Q: What does HSE06@PBE give for monoclinic HfS3 (space group P21/m, no. 11)?
A: The calculated smallest direct gap is 2.065 eV.
Measurements on HfS3 (monoclinic ZrSe3-type, P21/m) find a smallest direct gap of 2.3 eV (nanostructure, UV-vis-NIR absorption).

Q: What does HSE06 give for Li6NAs (space group P-6m2)?
A: The calculated smallest direct gap is 1.898 eV.

Q: What does r²SCAN give for tetragonal Pb2InSbO6 (space group P4/mmm, no. 123)?
A: The calculated smallest direct gap is 1.978 eV.

Task: estimate the optB88-vdW result for tetragonal HfMoO5 (space group I4mm, no. 107).
Answer: calculated smallest direct gap 0.870 eV

Q: What does PBEsol give for a sheet of ZrTiSn2S8 (+1.5% biaxial strain in its plane)?
A: The calculated smallest direct gap is 0.994 eV.

Task: estimate the revPBE+D3(BJ) result for monoclinic InS (space group C2/m, no. 12).
Answer: calculated smallest direct gap 1.359 eV
Experimentally, InS (orthorhombic, Pnnm) has a smallest direct gap of 2.58 eV (single crystal, 10 K, optical absorption).

Q: What does GW (G0W0@PBEsol) give for monoclinic ordered Rb0.5Na0.5H2N (space group Pm, no. 6) (at a pressure of 3 GPa)?
A: The calculated smallest direct gap is 3.898 eV.

Task: estimate the PBE0 result for quartz-type GeO2.
Answer: calculated smallest direct gap 6.142 eV
In experiments on GeO2 (P3221), the band gap is 6.6 eV (hexagonal, quartz type).

Task: estimate the PBEsol result for cubic PbZrO3 (space group Pm-3m, no. 221).
Answer: calculated smallest direct gap 2.368 eV

Q: What does GW (G0W0@PBE) give for alpha-quartz SiO2 (space group P3221, no. 154) ((0001)-plane biaxial strain: +1.6%)?
A: The calculated smallest direct gap is 8.996 eV.
Experimentally, unstrained SiO2 (P42/mnm) has an optical gap of 8.75 eV (single crystal, 290 K, optical absorption threshold).

Q: What does HSE06@PBE give for 2H-ZnS ((10-10)-plane biaxial strain: +0.75%)?
A: The calculated smallest direct gap is 3.364 eV.
In experiments on unstrained ZnS (2H, P63mc), the band gap is 3.91 eV (2 K, gap at Gamma).

Task: estimate the HSE06 result for orthorhombic ordered MoS0.5Se1.5 (space group Imm2, no. 44).
Answer: calculated smallest direct gap 1.542 eV

Task: estimate the GW (G0W0@PBE) result for trigonal In3P2As (space group P3m1, no. 156).
Answer: calculated smallest direct gap 0.603 eV

Task: estimate the LAK result for monoclinic ordered In0.75Al0.25N (space group Pm, no. 6) ((001)-plane biaxial strain: +3%).
Answer: calculated smallest direct gap 0.837 eV

Task: estimate the optB88-vdW result for trigonal ordered Hf0.5Zr0.5S1.5Se0.5 (space group P3m1, no. 156) ((0001)-plane biaxial strain: +3.6%).
Answer: calculated smallest direct gap 1.107 eV

Task: estimate the HSE06 result for GaAlO3 (space group R3c).
Answer: calculated smallest direct gap 5.489 eV
In experiments on GaAlO3 (alloy, R-3c), the band gap is 6.45 eV (film, XPS energy-loss onset).

Q: What does PBEsol0 give for trigonal Cd5SnS5Se (space group P3m1, no. 156) (at a pressure of 0.5 GPa)?
A: The calculated smallest direct gap is 2.141 eV.

Q: What does PBEsol give for tetragonal BaTiO3 (uniaxial strain ε = -3% along [001])?
A: The calculated smallest direct gap is 2.198 eV.
When unstrained BaTiO3 (tetragonal, P4mm) is measured, the smallest direct gap is 3.05 eV (single crystal, 298 K, from k^2 extrapolation, optical absorption edge).

Task: estimate the PBE+D3 result for trigonal ordered In0.5Al0.5P (space group P3m1, no. 156) (biaxially strained by +1% in the (0001) plane, cell otherwise fixed).
Answer: calculated smallest direct gap 1.290 eV
As measured, In0.5Al0.5P (zincblende random alloy, F-43m) has a smallest direct gap of 2.6 eV (film, low-temperature optical absorption).

Q: What does GW (G0W0@PBE) give for rhombohedral NaSbN2 (space group R-3m, no. 166)?
A: The calculated smallest direct gap is 2.908 eV.

Task: estimate the HSE06@PBE result for orthorhombic Cs2ZnBr4 (space group Pnma, no. 62) (uniaxial strain ε = +0.5% along [010]).
Answer: calculated smallest direct gap 5.083 eV

Q: What does HSE06@PBE give for tetragonal HfSnSi2O8 (space group I-4m2, no. 119)?
A: The calculated smallest direct gap is 4.401 eV.

Task: estimate the GLLB-SC result for a sheet of ZrPtSSe3.
Answer: calculated smallest direct gap 1.293 eV

Task: estimate the HSEsol result for trigonal Ge2As2Te5 (space group P-3m1, no. 164) ((0001)-plane biaxial strain: +2.4%) (remark: doubtful: the step to a band edge, which was taken from another method's bands, may not hold here).
Answer: calculated smallest direct gap 0.609 eV